DFT results

Compound & Symmetry & System & Theory & Remark & Result & experiment \\
\hline
Hf3TiRh4P4 & P-43m & - & r2SCAN & without LO-TO splitting & highest zone-center phonon frequency 316 cm-1 & - \\
MgAg$_2$SiSSe$_3$ & Cm & - & PBEsol & - & shear modulus (Hill average) 15.44 GPa; Young's modulus (Hill average) 42.58 GPa; Poisson's ratio (Hill average) 0.379; longitudinal speed of sound in a polycrystal 4.097 km/s; transverse speed of sound in a polycrystal 1.809 km/s & - \\
Ga$_2$In$_2$N$_3$As & Cm & - & r2SCAN & - & formation energy -0.02 eV/atom & - \\
Zn$_2$HgBeMg$_2$Te$_6$ & C2 & - & HSE12s & - & mean electron effective mass 0.17 m_e & - \\
Sc$_3$AlN & Cmmm & - & HSE06 & - & formation energy -1.10 eV/atom & - \\
Mg$_2$HgN$_2$ & I4/mmm & - & PET-OMat-S (machine-learned potential) & - & formation energy -0.28 eV/atom & - \\
Sr2PtCuAs2 & P-6m2 & - & HSE06 & - & bulk modulus 69 GPa & - \\
antifluorite Li2S & Fm-3m & - & PBEsol & - & volume 15.1 Å³/atom & volume 15.62 Å³/atom (diffraction) \\
HfZrAuZn & P4mm & - & r2SCAN & - & density of states within about 0.2 eV of the Fermi level 0.827 states/eV per atom; mean Fermi velocity 2.724 10⁵ m/s; Drude plasma energy (mean over directions) 3.382 eV; Drude plasma energy (in the basal plane) 3.670 eV; Drude plasma energy (along c) 2.717 eV; resistivity times mean free path, ρλ (mean over directions) 13.97 10⁻¹⁶ Ω m² & - \\
SrRhAl4Si2 & P4/mmm & - & mBEEF & - & formation energy -0.58 eV/atom & - \\
AgScTe$_2$ & P-4m2 & - & PET-OMat-S (machine-learned potential) & - & volume 34.5 Å³/atom & - \\
B1 indium arsenide & - & +2% biaxial strain in (001), no Poisson relaxation & PBEsol & - & density of states within about 0.2 eV of the Fermi level 0.597 states/eV per atom; mean Fermi velocity 8.171 10⁵ m/s; energy relative to the unstrained cell 9.795 meV/atom; mean in-plane stress, positive in tension 3.197 GPa & - \\
Ca$_4$Cu$_3$AuGa$_2$ & Cm & - & PET-MAD-S 1.6 (machine-learned potential) & without LO-TO splitting & highest zone-center phonon frequency 213 cm-1 & - \\
CaAg$_2$La & Immm & - & PBEsol & - & density of states within about 0.4 eV of the Fermi level 0.715 states/eV per atom; highest zone-centre vibration of the computed cell 169.1 cm⁻¹ & - \\
MgCd2WO6 & R3 & - & LDA & - & mean electron effective mass 0.79 m_e & - \\
MgNbN$_2$ & R-3m & - & rev-vdW-DF2 & - & density of states within about 0.4 eV of the Fermi level 0.348 states/eV per atom & - \\